Calculations on BaSnO3 [R-3m] with DFT-HSE06 yield a calculated band gap of 4.0 eV. As measured, BaSnO3 (perovskite, Pm-3m) has a band gap of 3.1 eV.

With DFT-HSE06, we obtain for ordered W0.5Mo0.5 [No. 227] (remark: doubtful) a mean Fermi velocity of 5.373 10⁵ m/s.

With MACE-MPA-0 (machine-learned potential), we obtain for Zr4Ir4Si3Ge [Pm] (-3% uniaxial strain along [100]) a volume of 16 Å³ per atom.

Calculations on C18H8N4O2 [P21/c] (at 2 GPa) with HSE06+D3(BJ) yield a calculated smallest direct gap of 2.379 eV.

Calculations on Fe3Ge [No. 225] (ε_[111] = +1.5%, uniaxial) with WC yield a magnetic moment of 1.3 μB per atom. As measured, unstrained Fe3Ge (Fm-3m) has a saturation moment per atom of 1.323 μB (saturation magnetisation).

Calculations on HfZrTaNbSn2 [Ama2] with PET-OMAD-S (machine-learned potential) yield a shear modulus (Hill average) of 34.00 GPa, a Young's modulus (Hill average) of 93.68 GPa, a highest zone-centre vibration of the computed cell of 239.7 cm⁻¹, an energy relative to the C2 order of 0.542 meV/atom, a Poisson's ratio (Hill average) of 0.378 and a longitudinal speed of sound in a polycrystal of 4.058 km/s.

With optPBE-vdW, we obtain for Ba3FeSn2O9 [No. 164] a calculated band gap of 0.0 eV.

With mBEEF, we obtain for Cd7Se3Te4 [R3m] a hole mass (harmonic mean over directions) of 0.280 m_e.

With DFT-r2SCAN, we obtain for ordered Ta0.25Nb0.75N [No. 15] a density of 10.05 g/cm³, a mean distance to the nearest neighbour of 2.200 Å, a lattice constant a of 5.931 Å, a lattice constant b of 10.28 Å, a lattice constant c of 6.329 Å and a β of the conventional cell of 117.9 °.

Calculations on HfNbPtS6 [No. 156] (-1.5% (0001) biaxial strain) with r2SCAN+rVV10 yield a density of states within about 0.2 eV of the Fermi level of 0.259 states/eV per atom.

With DFT-r2SCAN, we obtain for KPdF6 [R-3m] a density of states within about 0.2 eV of the Fermi level of 1.089 states/eV per atom.

Calculations on Au2CdGeSe4 [Amm2] with PBEsol+D3(BJ) yield a density of states within about 0.2 eV of the Fermi level of 0.433 states/eV per atom.

Calculations on ScTa5 [No. 8] (pressure: 1 GPa) with DFT-PBEsol yield a density of states within about 0.2 eV of the Fermi level of 1.079 states/eV per atom.

With DFT-HSE06, we obtain for HfTi5C4 [P3m1] (at 8 GPa) a calculated band gap of 0.0 eV.

Calculations on CaB2Se4 [Cccm] with DFT-HSE06 yield a calculated smallest direct gap of 2.397 eV.

With DFT-HSE06, we obtain for GaSiGe2C3N [No. 6] an electron effective mass of 0.35 electron masses.

With PET-OMat-S (machine-learned potential), we obtain for Ca2Cu3AlGa4 [No. 115] a volume of 18 Å³ per atom.

With DFT-r2SCAN, we obtain for GaVO4 (gallium orthovanadate) [No. 12] a formation energy of -2.3 eV per atom.

Calculations on C49 hafnium digermanide (ε_[100] = -1.5%, uniaxial) with PET-OMAD-S (machine-learned potential) yield a volume of 17 Å³ per atom. As measured, unstrained HfGe2 (Cmcm) has a volume of 18.03 Å³/atom (diffraction).

Calculations on Pd3Pt3Si8 [No. 10] (in the Pd3Pt3Ge8 lattice) with DFT-r2SCAN yield a mean distance to the nearest neighbour of 2.499 Å and a mean distance from the Si site to its first shell of neighbours of 2.641 Å.

Calculations on ordered NbReS3.5Te0.5 [No. 6] with rVV10 yield a hole mass (harmonic mean over directions) of 1.075 m_e, a shear modulus (Hill average) of 31.87 GPa, a Young's modulus (Hill average) of 79.56 GPa and a Poisson's ratio (Hill average) of 0.248.

With r2SCAN+D3(BJ), we obtain for CH7Ga3O [No. 2] (remark: doubtful) an electron effective mass of 3.26 electron masses.

Calculations on Hf2MnCo3 [No. 194] with TM (remark: not the ground state) yield a calculated band gap of 0.0 eV.

Calculations on K2Na2PoS [P4/nmm] with PET-MAD-S 1.6+D3(BJ) (machine-learned potential) (remark: without LO-TO splitting) yield a highest zone-center phonon of 252 cm⁻¹.